beta-Y2Si2O7 (No. 12), +0.8% biaxial strain in the (100) plane / DFT (PBE) / volume 13.4 Å³/atom; vs experimental value: unstrained Y2Si2O7 (C2/m): volume 12.92 Å³/atom (280 K, diffraction)
Pb2CuZnO4 (No. 123) / MACE-MPA-0 (machine-learned potential) / lowest optical phonon at the zone centre (negative if imaginary) -111.9 cm⁻¹
HfTi3O8 (C2/m), +0.75% uniaxial strain along [001] / WC / calculated smallest direct gap 1.870 eV
MgZnIn4O8 (F-43m) / SevenNet-0 (machine-learned potential) / shear modulus (Hill average) 48.46 GPa / Young's modulus (Hill average) 129.4 GPa / elastic constant C11 180.3 GPa / elastic constant C12 106.1 GPa / elastic constant C44 57.96 GPa / Poisson's ratio (Hill average) 0.335
MnRuGe2Si2 (No. 64) / DFT (PBE) / net moment 0.00 μB/atom
Na6CdBr8 (No. 225) / DFT (PBEsol) / shear modulus (Hill average) 10.25 GPa / Young's modulus (Hill average) 25.83 GPa / elastic constant C11 36.61 GPa / elastic constant C12 8.62 GPa / elastic constant C44 8.30 GPa
Hf2SnGeO8 (No. 71) / DFT (PBE) / longest distance from Sn to its first shell of neighbours 2.122 Å
KZn4BiO3 (P-6m2) / MACE-MPA-0 (machine-learned potential) / shear modulus (Hill average) 20.14 GPa / Young's modulus (Hill average) 52.46 GPa / elastic constant C11 103.4 GPa / elastic constant C12 54.87 GPa / elastic constant C13 22.27 GPa / elastic constant C33 45.07 GPa
Sr2HfSnO6 (No. 83), -1% biaxial strain in the (001) plane / DFT-LDA / volume 12.9 Å³/atom
Ni (Fm-3m) / EAM (force field) / bulk modulus 181 GPa; vs experimental value: bulk modulus 186 GPa (300 K)
V2RuCoSi2 (No. 166), -1% biaxial strain in the (0001) plane / DFT (PBEsol) / strain normal to the (0001) plane 1.182 %
MnSeTe (P21/c), +2.4% uniaxial strain along [001] / LAK / net moment 0.26 μB/atom
W2MoCrN4 (No. 156), -1% biaxial strain in the (10-10) plane / revTPSS (remark: doubtful) / density of states within about 0.2 eV of the Fermi level 0.450 states/eV per atom
TaVC2 (No. 187), -1% uniaxial strain along [0001] / MS2 / density of states within about 0.2 eV of the Fermi level 0.444 states/eV per atom
PtCu6 (No. 166), -3% biaxial strain in the (0001) plane, other dimensions held / optB88-vdW / calculated band gap 0.00 eV
Co2PtNiSi4 (No. 6) / GFN1-xTB (tight binding) (remark: doubtful: it relaxed to a cell whose proportions differ from the given one's by over 8%; without LO-TO splitting) / top optical phonon 385 cm-1
LaYAl2O6 (No. 121), -0.5% uniaxial strain along [001] / SevenNet-l3i5 (machine-learned potential) / volume 10.8 Å³/atom
HfTi3Si8 (No. 21), -1.2% biaxial strain in the (001) plane / DFT (PBE) / longest distance from Si to its first shell of neighbours 3.304 Å / strain normal to the (001) plane 0.277 %
bcc Na / r2SCAN+D3(BJ) / density of states within about 0.2 eV of the Fermi level 0.432 states/eV per atom / mean Fermi velocity 11.29 10⁵ m/s / shear modulus (Hill average) 3.02 GPa / Young's modulus (Hill average) 8.07 GPa / elastic constant C11 9.23 GPa / elastic constant C12 7.57 GPa; vs experimental value: shear modulus 2.53 GPa (bcc, 298 K), Young's modulus 6.8 GPa (bcc, 298 K), C11 7 GPa (single crystal, 300 K), C12 6.2 GPa (bcc, 298 K)
InGa2AlO6 (Cm), -1.6% biaxial strain in the (001) plane / DFT (r2SCAN) / calculated smallest direct gap 3.269 eV
GeSi2 (No. 15) / PET-OMAD-S (machine-learned potential) / volume 20.8 Å³/atom
CdCl2-type CoCl2, +1.6% uniaxial strain along [11-20], other dimensions held / vdW-DF-C09 / net moment 1.00 μB/atom
NbW3S7Se (No. 156), +2% uniaxial strain along [1-100], other dimensions held / r2SCAN+rVV10 / density of states within about 0.4 eV of the Fermi level 0.184 states/eV per atom
GaIn3As3Sb (No. 25) / DFT (PBEsol) / density 5.579 g/cm³ / mean distance to the nearest neighbour 2.610 Å / lattice constant a 4.305 Å / lattice constant b 4.312 Å / lattice constant c 12.20 Å / mean distance from the In site to its 4 nearest neighbours 2.683 Å
Si-XII, +1% biaxial strain in the (0001) plane / HSE03 / calculated smallest direct gap 1.371 eV; vs experimental value: unstrained Si (Fd-3m): smallest direct gap 3.38 eV (298 K, approximate, transition at zone centre, electromodulation reflectance)
Ga2SeTe2, 2D slab / CHGNet 0.3.0 (machine-learned potential) / lowest optical phonon at the zone centre (negative if imaginary) -28.65 cm⁻¹
InSc3O6 (No. 8) / DFT (PBE) / mean electron mass 0.60 m_e
Pb2SiN2Cl2 (No. 12) / rVV10 / mean electron mass 0.54 m_e
PbSi2C3 (No. 156) / DFT (PBE) / volume 13.1 Å³/atom
MnFeCo2 (No. 99), -1% uniaxial strain along [100] / WC (remark: doubtful) / density of states within about 0.2 eV of the Fermi level 1.380 states/eV per atom / mean Fermi velocity 2.666 10⁵ m/s / spin polarisation near the Fermi level -18.65 % / largest spin moment on one atom 1.829 μB / energy relative to the unstrained cell 1.425 meV/atom / uniaxial stress, positive in tension -3.963 GPa
PtAl4 (No. 68) / DFT-LDA / density of states within about 0.2 eV of the Fermi level 0.321 states/eV per atom
δ2-MoN, -4.5% uniaxial strain along [1-100] / DFT (PBE) / lattice constant a 2.773 Å / lattice constant c 5.739 Å / density 9.287 g/cm³ / mean distance to the nearest neighbour 2.159 Å / shortest distance from Mo to its first shell of neighbours 2.159 Å / longest distance from Mo to its first shell of neighbours 2.173 Å; vs experimental value: unstrained MoN (hexagonal): density 9.18 g/cm³ (theoretical (full) density)